First-principles data

KPdH2 [P4/mmm] / r2SCAN+rVV10 / calculated band gap 0.0 eV
orthorhombic Rb2LiVO4 [Cmc21, no. 36] / HSE06 / calculated band gap 5.6 eV; vs measured: optical gap = 3.8 eV (at an unstated temperature, by diffuse reflectance, on a polycrystalline sample)
trigonal Tl3SeCl [P3m1, no. 156] / r2SCAN+rVV10 / calculated band gap 0.8 eV
orthorhombic ScAlSe3 [Cmc21, no. 36] / rev-vdW-DF2 / calculated band gap 1.4 eV
triclinic HgAuF5 [P-1, no. 2] / HSE06 / calculated band gap 3.3 eV
rhombohedral AgBe2AlS4 [R3m, no. 160] / HSE06 / calculated band gap 3.2 eV
monoclinic Ga2SnGeO2(BO3)2 [P21/m, no. 11] / HSE06 / calculated band gap 4.0 eV
trigonal BaSrNH [P3m1, no. 156] / DD-r2SCANH with spin-orbit coupling / calculated band gap 3.1 eV